Compound; Space group; Case; Theory; Remark; Result; experiment
rhombohedral CaYAsS; R3m, No. 160; -; DFT (LDA); -; cell volume per atom 22.7 A^3/atom; -
tetragonal Ti₃Rh₅; P4/mmm, No. 123; -; r²SCAN+SOC; -; average DOS within approximately ±0.2 eV of the Fermi level 0.810 states/eV per atom; -
monoclinic Cu₂HgGeS₂Te₂; C2, No. 5; -; DFT-r2SCAN; without LO-TO splitting; highest phonon wavenumber at q = 0 (without LO–TO splitting) 333 cm-1; -
trigonal PbSi₄C₄Sn; P3m1, No. 156; -; DFT-PBEsol; -; "theoretical density 5.662 g/cm^3; average nearest-neighbour interatomic distance 2.020 Å; unit-cell edge length a 3.159 Å; c-axis lattice parameter 16.50 Å; average distance from the Pb site to its 3 nearest neighbors 3.117 Å"; -
rock-salt InAs; -; under uniaxial strain of -1.5% in the [110] direction; GFN1-xTB (tight binding); -; cell volume per atom 19.5 A^3/atom; unstrained InAs (F-43m): volume = 27.79 Å³/atom (diffraction)
cubic ZrCu₂In; Fm3̄m, No. 225; P = 8 GPa; DFT-PBEsol; -; "c44 95.11 GPa; isotropic Poisson ratio (VRH) 0.325; speed of sound (longitudinal, polycrystalline) 5.312 km/s; vt (polycrystal) 2.707 km/s; ΘD (elastic) 365.0 K"; -
diamond cubic Si; Fd3̄m, No. 227; -; DFT-r2SCAN; -; cell volume per atom 20.2 A^3/atom; volume = 20.02 Å³/atom (diffraction)
monoclinic Y₃Sc₅O₄; C2, No. 5; -; r²SCAN+D3(BJ)-ATM; -; theoretical band gap 0.00 eV; -
cubic Ba₂AlTaO₆; Fm3̄m, No. 225; -; GW (G0W0@HSE06); -; theoretical band gap 5.80 eV; -
trigonal Ta₂CO; P3m1, No. 156; -; DFT-PBEsol; -; ΘD (elastic) 321.5 K; -
Cu3Sn; P63/mmc; -; DFT-HSE06; -; lowest Γ-point phonon frequency excluding acoustic modes (imaginary reported as negative) 87.04 cm-1; -
ilmenite NiTiO₃; -; under uniaxial strain of +3% in the [11̄00] direction; DFT-r2SCAN; "not the ground state; without LO-TO splitting"; highest phonon wavenumber at q = 0 (without LO–TO splitting) 687 cm-1; unstrained NiTiO3 (R-3): highest zone-centre phonon = 705 cm⁻¹ (powder, Raman spectroscopy)
Al2CO; P-4m2; -; PET-OMAD-S (machine-learned potential); -; lowest Γ-point phonon frequency excluding acoustic modes (imaginary reported as negative) 308.0 cm-1; -
hexagonal La₂PtZnSi₂; P6̄m2, No. 187; -; PET-OMAD-S (machine-learned potential); -; formation enthalpy -0.91 eV per atom; -
tetragonal BaCaZn; P4/mmm, No. 123; -; PET-MAD-S 1.6 (machine-learned potential); -; cell volume per atom 36.4 A^3/atom; -
orthorhombic Mg₂ZrO₄; Pbam, No. 55; -; r²SCAN+D3(BJ); -; total (electronic + ionic) dielectric constant 17.0; -